r²SCAN predicts that MgCdZn2Te4 (P-4m2) has an electron effective mass of 0.13 m_e.
vdW-DF2 gives hexagonal InN a volume of 17.1 Å³/atom. As measured, it has a volume of 15.39 Å³/atom (diffraction).
r²SCAN predicts that Li6Au2IBr3 (C2, no. 5) has a mean electronic relative permittivity of 4.805 and a long-wavelength refractive index (mean over directions) of 2.192.
CHGNet 0.3.0 (machine-learned potential) gives CrB (Cmcm) (+2.25% shear strain between [001] and [010]) an energy relative to the unstrained cell of 0.853 meV/atom and a shear stress of 1.481 GPa.